Calculated properties

MgLa₂CoCd in No. 123
functional: MACE-MPA-0 (machine-learned potential)
atomic volume: 28 Å³/atom

triclinic copper(II) tungstate
functional: PET-OMAD-S (machine-learned potential)
atomic volume: 11 Å³/atom
observed: volume 11.10 Å³/atom (diffraction)

CoPtAs in No. 216
functional: r2SCAN
atomic volume: 15 Å³/atom

CsCNS in No. 57
functional: CHGNet 0.3.0 (machine-learned potential)
atomic volume: 28 Å³/atom
observed: CsCNS (Pnma): volume 26.31 Å³/atom (diffraction)

Y₄AuAl₃ in No. 25
functional: BEEF-vdW
atomic volume: 25 Å³/atom

ZrTa₄Mo in No. 38
functional: TM
atomic volume: 18 Å³/atom

ordered Hf₀.₅Zr₀.₅Pd₆In in No. 139
functional: MACE-MPA-0 (machine-learned potential)
atomic volume: 17 Å³/atom

Ni₃Pt₉Al₄ in No. 38
functional: r2SCAN
atomic volume: 14 Å³/atom

ordered In₀.₂₅Ga₀.₇₅Sb₀.₅As₀.₅ in No. 160, pressure: 8 GPa
functional: WC
atomic volume: 25 Å³/atom

Li14Mn2O9 in P-3, +1% biaxial strain in the (0001) plane
functional: PBEsol
atomic volume: 9 Å³/atom

CdSb₂ in No. 98
functional: LDA
atomic volume: 30 Å³/atom

TiMoS₂Se₂ in No. 156, under uniaxial strain of +3% in the [11-20] direction
functional: rVV10
atomic volume: 21 Å³/atom

CoNi₃Cu₂ in No. 156, under uniaxial strain of +2.4% in the [11-20] direction
functional: PET-OMat-S (machine-learned potential)
atomic volume: 11 Å³/atom

SrLaCu2Sn12 in I4/mmm
functional: PET-OMAD-S (machine-learned potential)
atomic volume: 27 Å³/atom

ordered CsPt₂Se₀.₅S₂.₅ in No. 8
functional: PBEsol
atomic volume: 26 Å³/atom

Ir3NiGe4 in Pm
functional: PBEsol
atomic volume: 15 Å³/atom

RuNi₂Cu₃ in No. 6
functional: r2SCAN
atomic volume: 12 Å³/atom

BaCu₂O₂ in No. 141, under uniaxial strain of -1% in the [100] direction
functional: PBEsol
atomic volume: 16 Å³/atom
observed: unstrained BaCu2O2 (I41/amd): volume 16.48 Å³/atom (diffraction)

In₃Ga₃PSb₅ in No. 6, under uniaxial strain of +0.8% in the [001] direction
functional: PBEsol
atomic volume: 30 Å³/atom

scheelite-type samarium(III) arsenate, (001)-plane biaxial strain: +1.6%
functional: HSE12
atomic volume: 12 Å³/atom

CsRbAgSb in No. 11
functional: PBEsol
atomic volume: 38 Å³/atom

Ni2SnSb in P-6m2, +2.25% biaxial strain in the (11-20) plane
functional: PBEsol
atomic volume: 17 Å³/atom

SiBr4 in C2/c, at 8 GPa
functional: LDA
atomic volume: 23 Å³/atom
observed: SiBr4 (P21/c) at ambient pressure: volume 33.91 Å³/atom (147 K, diffraction)

Co₂Fe₃Sn₃ in No. 47
functional: PBEsol
atomic volume: 14 Å³/atom